First-principles data

| crystal | symmetry | method | mean atomic volume [Å3/atom] | measured |
|---|---|---|---|---|
| hexagonal AlN (aluminium nitride) | P-6m2 | PBEsol | 9 | AlN (P63mc): volume = 10.43 Å³/atom (diffraction) |